Crystal & Space group & System & Theory & Remark & Result & observed \\
\hline
WReSe$_{4}$ & - & freestanding sheet & optB88-vdW & - & work function φ 4.4 eV & - \\
YLu$_{2}$AlN & P4/mmm & - & DFT (PBEsol) & - & D(E) averaged from about 0.4 eV below to about 0.4 eV above E$_{F}$ 0.385 states/eV per atom; enthalpy of mixing ΔH$_{mix}$ from the Pm$\bar{3}$m end members Y$_{3}$AlN and Lu$_{3}$AlN 5.527 meV/atom & - \\
Ca2LaRuO6 & R-3 & Fe substituting for Ru, 1 in 4 & DFT (PBEsol) & doubtful: the moment doesn't fit the electron count, so bands are partly filled on this k-mesh & reflectance at 589 nm 29.03 %; n(589 nm) 3.042; optical constant k at λ = 589 nm 0.899; n(193 nm) 2.155; optical constant k at λ = 193 nm 1.230 & - \\
beta-MoTe$_{2}$ & - & freestanding sheet, layer count 1 & rev-vdW-DF2 & - & work function φ 4.7 eV & MoTe2 (1T' (monoclinic), P21/m): work function = 4.5 eV (film, UPS) \\
zinc-blende BP & - & substitutional Cu impurity at the B site, 1 of 27 replaced & DFT (PBEsol) & - & energy of substitution 3.0 eV & - \\
ordered Ge$_{1.5}$Si$_{3.5}$C & P3m1 & In$_\text{Ge}$ defect (next to 1 Ge and 3 Si), 1 out of 12 & HSE06 hybrid DFT & - & D(E) averaged from about 0.4 eV below to about 0.4 eV above E$_{F}$ 0.075 states/eV per atom & - \\
V6AlGe & Pm-3 & neutral Ge-on-Al antisite, 32-atom cell, from the pure elements & r2SCAN meta-GGA & - & energy of formation -0.8 eV & - \\
Y2CrMnO6 & P21/c & (010) surface, 8.5 Å film & DFT (PBEsol) & not the ground state & maximum local spin moment 3.171 Bohr magnetons & - \\
HfTiS2Se2 & P3m1 & Te substituting for S (site 2 of 4), 1 in 12 & PET-OMat-S+D3(BJ) (machine-learned potential) & - & energy of substitution 1.5 eV & - \\
Cu$_{4}$Hg$_{2}$Sn$_{2}$Te$_{7}$I & P1 & middle dopant pair & r2SCAN meta-GGA & - & calculated energy of the lowest unoccupied state relative to the highest occupied state 0.000 eV & - \\
FePd$_{8}$Ni$_{2}$ & C2/m & - & r²SCAN+rVV10 & - & D(E) averaged from about 0.4 eV below to about 0.4 eV above E$_{F}$ 0.837 states/eV per atom; spin polarization near the Fermi level -54.97 %; maximum local spin moment 3.589 Bohr magnetons & - \\
Mg$_{2}$GaAl$_{3}$O$_{8}$ & R3m & - & HISS & - & calculated widest gap in the density of states around E$_{F}$ 6.806 eV; calculated energy of the lowest unoccupied state relative to the highest occupied state 6.806 eV & - \\
Ti$_{2}$Mo$_{3}$ & R$\bar{3}$m & (11$\bar{2}$0) slab, 6.6 Å thin film & r2SCAN meta-GGA & - & average distance from each atom to its closest neighbor 2.611 Å; height difference between the highest and lowest nuclei in the film 4.346 Å; minimum distance between any two atoms 2.569 Å & - \\
La3NiSi3 & Imm2 & (010) surface, 8.7 Å film & DFT-LDA & - & work function φ 3.2 eV & - \\
In5Ga2Sb7 & F222 & - & MS1 & - & D(E) averaged from about 0.4 eV below to about 0.4 eV above E$_{F}$ 0.423 states/eV per atom & - \\
CsIBr$_{2}$ & R$\bar{3}$m & (11$\bar{2}$0) slab, 16.1 Å thin film & r²SCAN+SOC & - & EA 3.9 eV & - \\